{"formula": "SnGeO₃", "sg": "R32, #155", "xc": "r2SCAN+rVV10", "formation energy from the elements [eV/atom]": -1.31}
{"formula": "ordered PtGe₀.₅Si₀.₅", "sg": "P4mm, #99", "xc": "PBEsol", "formation energy from the elements [eV/atom]": -0.53}
{"formula": "ScAlN2", "sg": "P4/mmm", "xc": "PBEsol", "formation energy from the elements [eV/atom]": -1.57}
{"formula": "pyrochlore Cd₂Ta₂O₇", "xc": "LDA", "remark": "doubtful: it includes the strain energy of another functional's geometry", "formation energy from the elements [eV/atom]": -2.56}
{"formula": "LuY", "sg": "Pm-3m, #221", "xc": "SCAN", "remark": "doubtful: it includes the strain energy of another functional's geometry", "formation energy from the elements [eV/atom]": 0.13}
{"formula": "InAlO₃", "sg": "Cm, #8", "xc": "PBEsol", "formation energy from the elements [eV/atom]": -2.23}
{"formula": "Cs2SnCl3I3", "sg": "R3m", "xc": "SevenNet-l3i5 (machine-learned potential)", "formation energy from the elements [eV/atom]": -1.29}
{"formula": "CoCu2Au3In6", "sg": "P2/m", "xc": "PBEsol", "remark": "doubtful: it includes the strain energy of another functional's geometry", "formation energy from the elements [eV/atom]": -0.05}
{"formula": "KNbF₆", "sg": "P4₂/mcm, #132", "xc": "PBEsol", "formation energy from the elements [eV/atom]": -3.18}
{"formula": "SrTiGa₄", "sg": "P6/mmm, #191", "xc": "PET-OMat-S (machine-learned potential)", "formation energy from the elements [eV/atom]": -0.29}
{"formula": "CaAg", "sg": "Cmcm, #63", "xc": "r2SCAN", "formation energy from the elements [eV/atom]": -0.31, "observed": "formation enthalpy = -56 kJ/mol (by solution calorimetry)"}
{"formula": "PdNiGaAl", "sg": "P4mm, #99", "xc": "PBEsol", "formation energy from the elements [eV/atom]": -0.64}